A sheet of WMoS2Se2 (space group Pm) (2 layers) was studied in rev-vdW-DF2 (remark: doubtful), where its ionization energy equals 4.7 eV.

Within HSE06@PBE, a (11-20) film of AlN (about 11 Å thick, with In for the outermost Al) is found to have a calculated minimum direct energy gap of 2.341 eV.

The neutral oxygen vacancy (site 2 of 2) in HfZrSi₂O₈ (space group I4̄m2) (cell size N_atoms = 36) was studied in PBE, where its mean outward relaxation of the nearest neighbours around the defect equals -0.210 Å and its largest atomic shift in the host crystal equals 0.216 Å.

Within r2SCAN, the (112̄0) facet of ordered In₀.₅Al₀.₅Sb (space group P3m1) (4.5 Å slab) is found to have an electron affinity of 3.7 eV.

Within r2SCAN, the (100) facet of TaAs₂ (space group C2/m) (4.1 Å slab) is found to have a specific surface energy of 1.1 J/m².

The neutral nitrogen vacancy (site 6 of 6) in ordered In₀.₅Ga₀.₅N (space group Cm) (cell size N_atoms = 36) was studied in r2SCAN, where its calculated largest Eg near the Fermi energy equals 1.621 eV and its calculated energy gap between occupied and unoccupied states equals 0.000 eV. Experimentally, In0.5Ga0.5N (alloy, wurtzite, P63mc) has a band gap of 1.75 eV (film, 295 K, optical absorption).

Within PBEsol, In₂BP₃ (space group Imm2) is found to have an atomic volume of 20 Å³/atom.

Within LDA, the (11-20) surface of GaAlAsSb (space group P3m1) (8.3 Å film) is found to have a calculated band gap Eg of 1.0 eV.

Within PBEsol, a sheet of H2Al2S3O (remark: doubtful) is found to have an ionization energy of 4.9 eV.

The (112̄0) facet of CuPt-ordered GaP₀.₅As₀.₅ (space group R3m) (6.0 Å slab) was studied in PBE, where its ionization energy equals 4.8 eV.

The (112̄0) facet of SnPbSTe (space group R3m) (6.6 Å slab) was studied in LDA, where its specific surface energy equals 0.5 J/m².

MgZnSi₂As₄ (space group I4̄) was studied in HSE06@PBE, where its calculated band gap Eg equals 1.8 eV.

The (001) surface of AlPO4 (space group P21) (4.5 Å film) was studied in HSE06@PBE, where its electron affinity equals 2.3 eV.

Within r²SCAN+rVV10, a sheet of 2H-WSSe (space group P63mc) (2 layers) is found to have a calculated minimum direct energy gap of 1.218 eV. Experiment gives WSSe (alloy, P63/mmc) an optical gap of 1.77 eV (1 layer, micro-photoluminescence peak).

The neutral tantalum self-interstitial in Ta₃NbN₄O₄ (space group Cm) (cell size N_atoms = 36) was studied in LDA (remark: doubtful: the moment doesn't fit the electron count, so bands are partly filled on this k-mesh), where its calculated largest Eg near the Fermi energy equals 0.729 eV and its calculated energy gap between occupied and unoccupied states equals 0.000 eV.

SnSi2CGe2 (space group P3m1) was studied in PBE, where its cell length a equals 3.810 Å and its c-axis lattice parameter equals 19.18 Å.

BaRu₂P₂ (space group I4/mmm) was studied in PBEsol, where its cell length a equals 4.015 Å, its c-axis lattice parameter equals 11.97 Å, its mass density equals 6.911 g/cm³, its average nearest-neighbor distance equals 2.523 Å and its shortest interatomic distance equals 2.305 Å.

Within B3LYP, an indium dopant on a tin site (next to 1 Ge and 3 Si) in ordered Sn₀.₂₅Ge₀.₆₂₅Si₀.₁₂₅ (space group P3m1) (dopant: In, 25%) (remark: doubtful: the smearing may have much effect on the result) is found to have a M_tot per cell of 0.129 μ_B and a maximum local spin moment of 0.038 μ_B.

Within PBE, neutral hydrogen at an interstitial site in Hf₂Au (space group I4/mmm) (biaxial ε∥ = -0.75% on (001), 27 atoms/cell) is found to have a DOS within ~0.4 eV of EF of 0.502 states/eV per atom.

Within r2SCAN, a gallium dopant on a cobalt site in CoAgAl₄ (space group R3̄m) (1 of 4 replaced) (remark: doubtful) is found to have an energy of substitution of 0.4 eV.

The (010) facet of orthorhombic LiInSe₂ (12.8 Å slab) was studied in PBE0@PBE, where its electron affinity equals 3.7 eV.

Within PBEsol+D3(BJ), the (101̄0) facet of hexagonal InGaO₃ (8.6 Å slab) is found to have an ionization energy of 6.2 eV.

Within PBE+D3(BJ), a nanosheet of ScSbSe₂Te (space group R3m) (1 layer thick) is found to have an average nearest-neighbor distance of 2.765 Å, a thickness t measured between outermost atomic centres of 6.789 Å and a cell length a of 4.022 Å.

ordered W₀.₇₅Mo₀.₂₅N (space group Pmn2₁) was studied in r2SCAN, where its DOS within ~0.4 eV of EF equals 0.510 states/eV per atom.

The (110) facet of Li₂ZnGe (space group F4̄3m) (6.5 Å slab) was studied in PBEsol, where its WF equals 4.0 eV.

The (112̄0) facet of WC-type MoN (space group P6̄m2) (8.5 Å slab) was studied in LDA, where its WF equals 4.4 eV. Measurements on MoN (phase not stated) find a work function of 5.33 eV (capacitor top electrode material).

A nanosheet of α-SnSe (space group Pnma) (3-layer slab) was studied in LDA, where its electron affinity equals 3.9 eV. Experimentally, SnSe (orthorhombic (GeS-type, Pnma)) has an electron affinity of 4.03 eV ((100) face, photoemission plus optical absorption).

Within LDA, a sulfur dopant on a chlorine site in Cs₂PtCl₆ (space group Fm3̄m) (1 of 24 replaced) is found to have a M_tot per cell of 1 μ_B and a maximum local spin moment of 0.813 μ_B.

A nanosheet of ordered Sn₀.₅Ge₀.₅S₂ (space group P2/m) (1 layer thick) was studied in LDA, where its electron affinity equals 5.8 eV.

Within PBEsol, the neutral aluminum vacancy in SrAlGeH (space group P3m1) (relative to the pure elements, supercell of 36 atoms) is found to have a formation energy E_f of 2.7 eV.

Within PBEsol, a nanosheet of Bi₂Sb₄Te₅Se₄ (remark: doubtful) is found to have an ionization energy of 5.2 eV.

The neutral antimony vacancy (next to 2 Al and 2 Ga) in Ga₂AlSb₃ (space group Cm) (relative to the pure elements, supercell of 30 atoms) was studied in PBEsol (remark: doubtful), where its formation energy E_f equals 2.8 eV.